Calculated properties

At the PBE+D3(BJ) level, NbMoS4 (space group P-3m1, trigonal) (under biaxial strain of -1.6% in the (0001) plane) shows an average volume per atom of 17.5 A^3/atom.
According to PBE+D4+SOC, selenium (space group P3121, trigonal) has an average volume per atom of 24.4 A^3/atom. In the lab, it shows a volume of 26.10 Å³/atom (diffraction).
At the DFT (LDA) level, t-lanthanum vanadate shows an average volume per atom of 14.6 A^3/atom. When LaVO4 (P21/c) is measured, the volume is 13.91 Å³/atom (diffraction).
At the PET-OMAD-S (machine-learned potential) level, VNbCN (space group P4/mmm, tetragonal) shows an average volume per atom of 9.8 A^3/atom.
According to DFT-PBEsol, TaNbC2 (space group P-6, hexagonal) (under biaxial strain of -0.8% in the (0001) plane) has an average volume per atom of 11.8 A^3/atom.
At the DFT-PBEsol level, ScHfC2 (space group R-3m, rhombohedral) shows an average volume per atom of 12.3 A^3/atom.
At the GFN1-xTB (tight binding) level, Mo2S3Se (space group P-3m1, trigonal) (under biaxial strain of +1% in the (0001) plane) (remark: doubtful: it relaxed to a cell whose proportions differ from the given one's by over 8%) shows an average volume per atom of 18.8 A^3/atom.
At the MACE-MPA-0+D3(BJ) (machine-learned potential) level, BiSb3Te6 (space group Cm) shows an average volume per atom of 32.2 A^3/atom.
According to PET-OMAD-S (machine-learned potential), rock-salt BaS (space group Fm-3m) (+2% uniaxial strain along [110]) has an average volume per atom of 32.2 A^3/atom. In the lab, unstrained BaS (Fm-3m) shows a volume of 32.58 Å³/atom (diffraction).
According to DFT-PBE, Pb2ZrHfO6 (space group P4mm, tetragonal) has an average volume per atom of 14.7 A^3/atom.
According to PET-OMAD-S (machine-learned potential), α-silicon nitride (under biaxial strain of -1% in the (11-20) plane) has an average volume per atom of 10.4 A^3/atom. Experimentally, unstrained Si3N4 (P31c) has a volume of 10.49 Å³/atom (diffraction).
At the DFT-PBE level, B2AsSb (space group P3m1) (-0.8% biaxial strain in the (0001) plane) shows an average volume per atom of 15.8 A^3/atom.